Computed values

## SnPtO$_{4}$, sheet
DFT-r2SCAN results
theoretical max. energy gap near E$_{F}$: 2.506 eV
theoretical HOMO-LUMO energy gap ΔE$_{HL}$: 2.506 eV

## AuCoF6, sheet
DFT-PBEsol results
remark: doubtful
theoretical max. energy gap near E$_{F}$: 0.717 eV

## cubic In$_{2}$Si$_{2}$O$_{7}$ (space group Fd-3m, #227), $\mathrm{Te_{In}}$ defect, site fraction 1/8
DFT-HSE06 results
theoretical max. energy gap near E$_{F}$: 3.450 eV
theoretical HOMO-LUMO energy gap ΔE$_{HL}$: 0.000 eV

## monoclinic Zn$_{3}$Ta$_{2}$O$_{8}$ (space group C2/c, #15), $\mathrm{Cu_{Zn}}$ defect (site 2 of 2), site fraction 1/6
DFT-HSE06 results
remark: doubtful
theoretical max. energy gap near E$_{F}$: 3.396 eV
measured: undoped Zn3Ta2O8 (C2/c): band gap = 4.5 eV (powder, UV-Vis diffuse reflectance)

## Mg3Zn4Se7 (space group R3m), Bi substituting for Se (site 7 of 7), 1 in 21
DFT-HSE06 results
theoretical max. energy gap near E$_{F}$: 0.640 eV
theoretical HOMO-LUMO energy gap ΔE$_{HL}$: 0.640 eV
total spin magnetic moment of the cell: 1 μ_B
highest spin moment of any atom: 0.335 μ_B

## trigonal InGa$_{3}$Al$_{2}$N$_{6}$ (space group P31m, #157), $\mathrm{In_{Ga}}^{0}$ defect, 36 atoms per supercell
DFT-HSE06 results
theoretical max. energy gap near E$_{F}$: 3.292 eV
theoretical HOMO-LUMO energy gap ΔE$_{HL}$: 3.292 eV

## hexagonal YGaO3 (space group P63cm)
RS-DDH results
theoretical max. energy gap near E$_{F}$: 5.557 eV
theoretical HOMO-LUMO energy gap ΔE$_{HL}$: 5.557 eV

## Pb3O4 (space group P42/mbc), Ti substituting for Pb (3-fold site), 1 in 12
DFT-HSE06 results
theoretical max. energy gap near E$_{F}$: 2.467 eV
theoretical HOMO-LUMO energy gap ΔE$_{HL}$: 2.467 eV
measured: undoped Pb3O4 (red lead, P42/mbc): band gap = 2.14 eV

## rhombohedral CsIF$_{6}$ (space group R-3, #148), $\mathrm{O_{F}}$ defect, site fraction 1/18
DFT-r2SCAN results
theoretical max. energy gap near E$_{F}$: 3.503 eV
theoretical HOMO-LUMO energy gap ΔE$_{HL}$: 0.952 eV

## trigonal SrZnO$_{2}$ (space group P3$_{1}$21, #152), $\mathrm{N_{O}}$ defect, site fraction 1/18
DD-RSH-CAM results
remark: doubtful
theoretical max. energy gap near E$_{F}$: 4.092 eV
measured: SrZnO2 (Pnma): band gap = 3.95 eV (nanostructure, optical absorption edge)

## B8 MgTe
M06-SX results
theoretical max. energy gap near E$_{F}$: 1.678 eV
theoretical HOMO-LUMO energy gap ΔE$_{HL}$: 1.678 eV
measured: MgTe (F-43m): band gap = 3.67 eV (2 K)

## rhombohedral Cd$_{2}$Zn$_{5}$S$_{5}$Se$_{2}$ (space group R3m, #160)
mBJ results
theoretical max. energy gap near E$_{F}$: 2.768 eV
theoretical HOMO-LUMO energy gap ΔE$_{HL}$: 2.768 eV

## NiSeO4 (space group Cmcm), S substituting for Se, 1 in 6
r2SCANh results
theoretical max. energy gap near E$_{F}$: 3.607 eV
theoretical HOMO-LUMO energy gap ΔE$_{HL}$: 3.607 eV
total spin magnetic moment of the cell: 12 μ_B
highest spin moment of any atom: 1.755 μ_B

## M-type LuTaO$_{4}$ (space group C2/c, #15), $\mathrm{P_{O}}$ defect (4-fold site), x_P = 6.25%
DFT-PBEsol results
theoretical max. energy gap near E$_{F}$: 1.682 eV
theoretical HOMO-LUMO energy gap ΔE$_{HL}$: 0.383 eV

## rhombohedral Mg$_{3}$CdZn$_{2}$S$_{6}$ (space group R3m, #160)
DFT-HSE06 results
theoretical max. energy gap near E$_{F}$: 3.021 eV
theoretical HOMO-LUMO energy gap ΔE$_{HL}$: 3.021 eV

## rhombohedral Sr$_{3}$InRhO$_{6}$ (space group R-3c, #167), $\mathrm{Sn_{Rh}}$ defect, site fraction 1/4
WC results
theoretical max. energy gap near E$_{F}$: 1.182 eV
theoretical HOMO-LUMO energy gap ΔE$_{HL}$: 0.000 eV